Simulation summary

Crystal  Space group  Case  Method  Remark  Result  measured
orthorhombic Ag2InGaO4  Pmma  -  PET-OMat-S (machine-learned potential)  without LO-TO splitting  highest Γ-point phonon frequency 623 cm⁻¹  -
tetragonal Ag2BiGaTe4  I-4  -  LDA  -  softest optical mode frequency at q = 0 (negative if unstable) 20.37 cm⁻¹  -
tetragonal Cu2PS4  I-42m  biaxial ε_∥ = +2.4%, (001) plane  r2SCAN+D3(BJ)-ATM  -  volume 19.1 Å³/atom  -
trigonal Al4Se3SCl4  P3m1  -  LDA  -  electron effective mass m* 0.28 mₑ  -
orthorhombic CaEu2La3Zn3In3  Imm2  -  r²SCAN  -  E_f -0.47 eV/atom  -
orthorhombic HfW2TiO8  Cmmm  -  PET-OMAD-S (machine-learned potential)  without LO-TO splitting  highest Γ-point phonon frequency 781 cm⁻¹  -
tetragonal Zr2NiAl8  P4/mmm  -  optPBE-vdW  -  E_f -0.49 eV/atom  -
tetragonal Zn5Se2Te3  I-4m2  -  r²SCAN  without LO-TO splitting  highest Γ-point phonon frequency 216 cm⁻¹  -
LaZrSbO6  P312  -  r²SCAN  without LO-TO splitting  highest Γ-point phonon frequency 658 cm⁻¹  -
monoclinic Ta10CoCu  C2/m  -  r²SCAN  -  volume 17.0 Å³/atom  -
trigonal Mg3STe2  P-3m1  biaxial ε_∥ = +1%, (10-10) plane  HSE06  -  softest optical mode frequency at q = 0 (negative if unstable) 62.30 cm⁻¹  -
orthorhombic Ba2Pt2SnSbGe4  Amm2  -  r2SCAN+rVV10  -  density of electronic states g(E) within roughly 0.2 eV on either side of the Fermi level 0.337 states/eV per atom  -
Ba2LuAsO6  Fm-3m  -  PBEsol  -  ν_H 0.244; longitudinal wave velocity of the polycrystalline aggregate 6.042 km s⁻¹; speed of sound (shear waves, polycrystal) 3.516 km s⁻¹; Debye temperature derived from elastic moduli 490.4 K  -
orthorhombic SrCaZnAs2  Cmc21  biaxially strained by +1.6% in the (100) plane, cell otherwise fixed  HSE06  -  mean nearest-neighbor separation 2.777 angstrom; smallest first-neighbour distance of arsenic 2.551 angstrom; longest As bond length in the first coordination shell 3.235 angstrom  -
trigonal Hf2GeN4  P-3m1  -  PBEsol  -  softest optical mode frequency at q = 0 (negative if unstable) 73.05 cm⁻¹  -
B4P3Sb  Amm2  -  r²SCAN  -  softest optical mode frequency at q = 0 (negative if unstable) 139.2 cm⁻¹; average κ_L at 300 K 158.4 W/(m K); mean κ_lat of the monoisotopic crystal at T = 300 K 179.4 W/(m K)  -
orthorhombic ZnV2O6  Amm2  biaxially strained by +2% in the (001) plane, cell otherwise fixed  PBEsol  -  orientationally averaged electronic relative permittivity ε_r,∞ 4.048; directionally averaged long-wavelength refractive index 2.012  -
AuPdAgIn  Pmmm  -  HSE06  without LO-TO splitting  highest Γ-point phonon frequency 160 cm⁻¹  -
rhombohedral Ga3AlN3Sb  R3m  -  PBEsol  -  elastic stiffness c33 199.7 GPa; elastic stiffness c44 41.36 GPa; ν_H 0.350; longitudinal wave velocity of the polycrystalline aggregate 5.567 km s⁻¹; speed of sound (shear waves, polycrystal) 2.674 km s⁻¹; Debye temperature derived from elastic moduli 365.3 K  -
Ba4TeO3  Pm-3m  -  r2SCANh  -  calculated E_g 2.69 eV  -
trigonal WSSe  P3m1  -  HSE06+D3(BJ)  -  calculated E_g 1.22 eV  WSSe (P3m1): optical gap = 1.84 eV (film, 1 layer, photoluminescence band centre)
orthorhombic Mg3Hf2TiIr3Al3  Imm2  biaxially strained by +1.5% in the (001) plane, cell otherwise fixed  DD-PBE0  -  calculated E_g^dir 1.440 eV  -
orthorhombic Cd2Zn3S2Se3  Imm2  ε_[010] = -0.75%, uniaxial  r²SCAN  -  softest optical mode frequency at q = 0 (negative if unstable) 33.85 cm⁻¹; orientationally averaged electronic relative permittivity ε_r,∞ 6.130; directionally averaged long-wavelength refractive index 2.476  -
tetragonal Hf2TiInC  P4/mmm  -  HSE06  -  E_f -0.57 eV/atom  -
triclinic AgCuZnSiTe2Se2  P1  -  PBEsol  -  longitudinal wave velocity of the polycrystalline aggregate 3.960 km s⁻¹; speed of sound (shear waves, polycrystal) 1.981 km s⁻¹; Debye temperature derived from elastic moduli 227.4 K  -
MnCu2Al Heusler alloy  -  -  vdW-DF-C09  -  E_f -0.11 eV/atom  -
tetragonal Co2NiAl  P4/mmm  under 6 GPa  HSE06  -  net magnetic moment μ 0.84 Bohr magnetons per atom  -
Ca2AgZn2  Immm  -  vdW-DF-cx  -  volume 22.0 Å³/atom  -
rhombohedral LaYCoNiSe6  R3  -  AM05  -  E_f -0.99 eV/atom  -
trigonal CoP2O6  P-31m  -  HSE06  not the ground state; doubtful  electron effective mass m* 4.71 mₑ  -
tetragonal RbMgH2F  P4/mmm  ε_[110] = +0.75%, uniaxial  PBEsol  -  strain-induced change in total energy 0.116 meV atom⁻¹; uniaxial stress σ (positive in tension) 0.610 GPa  -
Ga4AlN4As  I-4m2  at 5 GPa  HSE12  -  density of electronic states g(E) within roughly 0.2 eV on either side of the Fermi level 0.032 states/eV per atom  -